{"compound": "α-PbO2-type germania", "method": "QSGW", "calculated Eg^dir [eV]": 5.643, "expt.": "GeO2 (rutile, P42/mnm): band gap 4.68 eV (10 K, optical absorption)"}
{"compound": "orthorhombic indium tantalate (InTaO4)", "space_group": "Cmmm", "method": "PBEsol0", "calculated Eg^dir [eV]": 4.756}
{"compound": "InGaZnO4", "space_group": "R3m", "system": "-3% biaxial strain in the (0001) plane", "method": "LDA (VWN)", "calculated Eg^dir [eV]": 1.204, "expt.": "unstrained InGaZnO4 (R-3m): band gap 3.5 eV (single crystal)"}
{"compound": "triclinic Au2BaSiTe3Se", "space_group": "P1", "method": "evGW0@r2SCAN", "calculated Eg^dir [eV]": 1.654}
{"compound": "half-Heusler ScPdSb", "space_group": "F-43m", "system": "+1.5% biaxial strain in the (001) plane", "method": "HSE06", "calculated Eg^dir [eV]": 1.355}
{"compound": "trigonal CuInS2", "space_group": "P3m1", "system": "same cell size and shape as YCuS2", "method": "HSE06", "calculated Eg^dir [eV]": 1.216, "expt.": "unstrained CuInS2 (chalcopyrite, I-42d): band gap 1.5 eV"}
{"compound": "tetragonal Na2Li2SeTe", "space_group": "P4mm", "method": "AM05", "calculated Eg^dir [eV]": 1.572}
{"compound": "monoclinic GeHfO3", "space_group": "P2_1/m", "method": "HSE06", "calculated Eg^dir [eV]": 3.604}
{"compound": "monoclinic nitrogen (N)", "space_group": "C2/c", "system": "uniaxially strained by +2% along [001], zero transverse strain", "method": "HSE06+D3(BJ)", "calculated Eg^dir [eV]": 9.719, "expt.": "N2 (Pa-3): optical gap 8.5 eV (film, 6 K, VUV absorption)"}
{"compound": "TiGeO4", "space_group": "I-4m2", "system": "+2.4% biaxial strain in the (001) plane", "method": "PBEsol", "calculated Eg^dir [eV]": 2.599}
{"compound": "Ca2LaNbO6", "space_group": "R3", "system": "-2% biaxial strain in the (0001) plane", "method": "r2SCANh", "calculated Eg^dir [eV]": 5.162}
{"compound": "tetragonal zirconium germanate (ZrGeO4)", "space_group": "I-4m2", "method": "LDA", "calculated Eg^dir [eV]": 3.281}